Formula & Symmetry & System & measured & Theory & Remark & Highest Γ-point phonon frequency [1/cm] \\
\hline
γ-InSe & R3m, rhombohedral & - & highest zone-centre phonon 227 cm⁻¹ (gamma (layered), Raman) & PET-OMat-S+D3(BJ) (machine-learned potential) & without LO-TO splitting & 221 \\
SnSiO4 & Cmmm & on the lattice of SnGeO4 & - & GGA-PBE & without LO-TO splitting & 711 \\
hexagonal InAlO3 & P6_3/mmc, hexagonal & uniaxial strain ε = +0.5% along [0001] & - & PET-OMat-S (machine-learned potential) & without LO-TO splitting & 736 \\
rhombohedral CoCu & R-3m, rhombohedral & - & - & MACE-MPA-0 (machine-learned potential) & without LO-TO splitting & 251 \\
β-MgCl2 & P-3m1, trigonal & - & - & r2SCAN+D3(BJ) & without LO-TO splitting & 352 \\
trigonal Pd3P2S8 & P-3m1, trigonal & +3% [1-100] uniaxial strain, lateral dimensions fixed & unstrained Pd3P2S8 (P-3m1): highest zone-centre phonon 720 cm⁻¹ (Raman) & PBE+D3(BJ) & without LO-TO splitting & 700 \\
rhombohedral AgAlSSe & R3m, rhombohedral & - & - & revPBE+D3(BJ) & without LO-TO splitting & 546 \\
trigonal Hg3STe2 & P3m1, trigonal & - & - & PET-OMat-S (machine-learned potential) & without LO-TO splitting & 221 \\
tetragonal ZnCr2O4 & I4_1/amd, tetragonal & - & ZnCr2O4 (cubic normal spinel, Fd-3m): highest zone-centre phonon 684 cm⁻¹ (powder, 300 K, Raman) & GGA-PBEsol & without LO-TO splitting & 668 \\
B27 TiSi & - & uniaxial strain ε = +2% along [001] & - & r²SCAN & without LO-TO splitting & 461 \\
hexagonal MoSSe & P-6m2, hexagonal & at 2 GPa & MoSSe (Janus 2H-type monolayer, P3m1): highest zone-centre phonon 441 cm⁻¹ (monolayer, 298 K, Raman) & GFN1-xTB (tight binding) & doubtful: it relaxed to a cell whose proportions differ from the given one's by over 8%; without LO-TO splitting & 396 \\
trigonal Mg3SeTe2 & P3m1, trigonal & - & - & GGA-PBEsol & without LO-TO splitting & 312 \\
trigonal GaAlNP & P3m1, trigonal & uniaxial strain ε = -3% along [11-20] & - & MACE-MPA-0+D3(BJ) (machine-learned potential) & without LO-TO splitting & 606 \\
cubic Cu7Ni & Fm-3m, cubic & - & - & PET-OMat-S (machine-learned potential) & without LO-TO splitting & 260 \\
monoclinic RbTlBr4 & P2_1/c, monoclinic & - & - & PET-OMat-S (machine-learned potential) & without LO-TO splitting & 168 \\
half-Heusler TaFeSb & - & - & - & DFT-LDA & without LO-TO splitting & 287 \\
Fe3Ga & Pm-3m & on the lattice of Fe3Si & - & SevenNet-l3i5 (machine-learned potential) & without LO-TO splitting & 280 \\
trigonal CdMg3O4 & P3m1, trigonal & - & - & MACE-MPA-0 (machine-learned potential) & without LO-TO splitting & 579 \\
Ga2AlPAs2 & P3m1 & - & - & MACE-MPA-0 (machine-learned potential) & without LO-TO splitting & 388 \\
Y2CoO4 & I4/mmm & - & - & MACE-MPA-0 (machine-learned potential) & without LO-TO splitting & 686 \\
stishovite (SiO2) & - & +2.4% [100]/[001] shear strain & unstrained SiO2 (rutile (stishovite), P42/mnm): highest zone-centre phonon 967 cm⁻¹ (Raman scattering) & DFT-LDA & without LO-TO splitting & 944 \\
monoclinic ZrTiO4 & C2/m, monoclinic & +1.5% biaxial (010) strain at constant perpendicular cell length & unstrained ZrTiO4 (zirconium titanate, Zr/Ti disordered, Pbcn): highest zone-centre phonon 790 cm⁻¹ (powder, Raman spectroscopy) & PET-OMat-S (machine-learned potential) & without LO-TO splitting & 801 \\
rhombohedral HgZnSSe & R3m, rhombohedral & at 1 GPa & - & Stillinger-Weber (force field) & without LO-TO splitting & 432 \\
tetragonal CoCuAl2 & P4/mmm, tetragonal & - & - & PET-OMat-S (machine-learned potential) & without LO-TO splitting & 354 \\
InBSF4 & F-43m & - & - & r²SCAN & without LO-TO splitting & 1041 \\
rhombohedral AuLiI2 & R3m, rhombohedral & - & - & PET-OMat-S (machine-learned potential) & without LO-TO splitting & 254 \\
tetragonal BaTiO3 & - & - & highest zone-centre phonon 519 cm⁻¹ (polycrystal, Raman) & DFT-LDA & without LO-TO splitting & 506 \\
monoclinic GeSi5N8 & Pm, monoclinic & -3.6% biaxial (100) strain at constant perpendicular cell length & - & r²SCAN & without LO-TO splitting & 1157 \\
TiN & - & - & - & DFT-LDA & without LO-TO splitting & 553 \\
triclinic SnCdZn2O4 & P1, triclinic & - & - & SevenNet-l3i5 (machine-learned potential) & without LO-TO splitting & 473 \\
SmSI-type HfNCl & - & - & highest zone-centre phonon 633 cm⁻¹ (Raman spectroscopy) & MACE-MPA-0+D3(BJ) (machine-learned potential) & without LO-TO splitting & 610 \\
tetragonal MgHg4Se5 & I-4m2, tetragonal & - & - & GGA-PBEsol & without LO-TO splitting & 280 \\